Calculated properties

With HSE06, we obtain for CaHfN2 (P43212) a calculated band gap of 2.8 eV.
With HSE06, we obtain for Cs₃CuS₂ (R3̄c) a calculated band gap of 3.0 eV.
Calculations on LuYO₂(O₂) (Cm) with an optimally tuned hybrid with spin-orbit coupling yield a calculated band gap of 7.1 eV.
Calculations on Ge7TaTe16 (I-4) with HSE06 yield a calculated band gap of 0.6 eV.
Calculations on Ca₇Mg₂₄AlO₃₂ (Fmmm) with r²SCAN0 yield a calculated band gap of 0.0 eV.
With HSE06, we obtain for BiTa3O9 (Pnma) a calculated band gap of 4.1 eV.
Calculations on Sr₅PbNb₃₆O₉₆ (Pm) with HSE06 yield a calculated band gap of 3.8 eV.
In the lab, Mg3CdTe4 (alloy, F-43m) shows a band gap of 2.8 eV (film). Calculations on Mg₃CdTe₄ (P4̄3m) with G0W0 with spin-orbit coupling yield a calculated band gap of 3.1 eV.
Measurements on NbO (Pm-3m) find a band gap of 0 eV (a metal, no gap). Calculations on NbO (Pm3̄m) (no spin) with r²SCAN yield a calculated band gap of 0.0 eV.
Calculations on BeFe₈Ga₇Te₈O₄₈ (P1) with HSE06 yield a calculated band gap of 2.1 eV.
With HSE06, we obtain for Y4Al4O11 (P1) a calculated band gap of 2.8 eV.
With HSE06, we obtain for calcite-type MgCO₃ a calculated band gap of 7.2 eV.